Simulation summary

When F6 K1 Os1 (R-3) is measured, the volume is 15.14 Å³/atom (diffraction). We ran DFT-LDA on F6 K1 Os1 (R-3) and found that its atomic volume is 13.2 Å^3/atom.
We ran r2SCAN meta-GGA on Ga1 In5 N3 Sb3 (Pmm2) and found that its atomic volume is 23.1 Å^3/atom.
When Co5Ge (P-3m1) (at 5 GPa) is calculated with MACE-MPA-0 (machine-learned potential), the atomic volume is 11.1 Å^3/atom.
We ran DFT (PBEsol) on Ca1 O3 Pd1 (P6_3mc) and found that its atomic volume is 13.3 Å^3/atom.
In experiments on Mo1 N1 (P63mc), the volume is 10.01 Å³/atom (diffraction). When Mo1 N1 (Pnma) is calculated with rSCAN, the atomic volume is 10.0 Å^3/atom.
In experiments on unstrained UHg2 (P6/mmm), the volume is 23.00 Å³/atom (diffraction). When UHg2 (P6/mmm) (+1.2% biaxial strain in the (0001) plane) is calculated with DFT (PBEsol), the atomic volume is 22.2 Å^3/atom.
We ran r2SCAN meta-GGA on Sr4Au2O (P21/m) and found that its atomic volume is 31.9 Å^3/atom.
When Ca1 Sr1 Te4 (P4/nbm) (+1.6% strain applied along the [110] axis) is calculated with vdW-DF3-opt1, the atomic volume is 32.3 Å^3/atom.
We ran DFT (PBEsol) on TaTiW4 (C2/m) (-0.8% uniaxial strain along [010]) and found that its atomic volume is 15.9 Å^3/atom.
We ran DFT (PBEsol) on In1 N2 Pb1 Ti4 (P-6m2) and found that its atomic volume is 14.5 Å^3/atom.
We ran EAM (force field) on Co1 Cu7 (P-6m2) and found that its atomic volume is 11.9 Å^3/atom.
When WMoSe4 (Amm2) is calculated with r2SCAN+D3(BJ), the atomic volume is 20.5 Å^3/atom.